First-principles data

According to DFT-PBEsol, a neutral vacancy on the lithium sublattice in Li2Ca (#227) (cell size N_atoms = 24) has a density of electronic states g(E) within roughly 0.4 eV on either side of the Fermi level of 0.768 states/eV per atom. At the WC level, B1 cadmium oxide shows a mean atomic volume of 13 Å3/atom. Measurements on it find a volume of 12.95 Å³/atom (diffraction). At the r2SCAN+D3(BJ)-ATM level, a neutral vacancy on the molybdenum sublattice in KMo3Se3 (#176) (28 atoms per supercell, pure elements as reference) (remark: doubtful) shows a formation energy of 2.3 eV. At the DFT-PBE level, the (100) surface plane of Ni3Sn (#59) (6.4 Å slab) shows an electron work function of 4.7 eV. At the DFT-PBE level, a substitutional platinum impurity at the ruthenium site in Bi2RuFeO6 (#146) (substitution level 1/4) (remark: not the ground state; doubtful) shows a density of electronic states g(E) within roughly 0.4 eV on either side of the Fermi level of 0.590 states/eV per atom, a spin polarisation of the electronic states near the Fermi level of -16.71 % and a total magnetic moment per cell of 17.73 μ_B. According to PET-OMat-S (machine-learned potential), PdPt5ZnAl (I212121) has a mean atomic volume of 15 Å3/atom. According to DFT-PBE, the (101) surface plane of CuAl2-type Zr2Ni (10.2 Å slab) has a mean distance to the closest neighbouring atom of 2.642 Å, a vertical distance between the film's topmost and bottommost nuclei of 8.665 Å and a shortest interatomic contact of 2.547 Å. According to DFT-PBE, a substitutional carbon impurity at the nitrogen site (site 7 of 8) in ordered Si2.5Ge0.5N4 (#6) (substitution level 1/24) has a total magnetic moment per cell of 1 μ_B. At the DFT (LDA) level, a substitutional cadmium impurity at the gallium site in SrCu2Ga (#166) (12.5% Cd substitution) shows a density of electronic states g(E) within roughly 0.4 eV on either side of the Fermi level of 0.441 states/eV per atom. At the SevenNet-0 (machine-learned potential) level, a neutral Si vacancy in TaSiC2 (R3m) (28-atom cell, from the pure elements) shows a formation energy of 5.0 eV. At the DFT-PBE level, pyrite-type copper diselenide shows a cell length a of 6.176 Å. In experiments on CuSe2 (Pa-3), a = 6.123 Å (pyrite, synthesized under high pressure). At the GFN1-xTB (tight binding) level, Sn2GeCSi8 (#8) shows a mean atomic volume of 22 Å3/atom.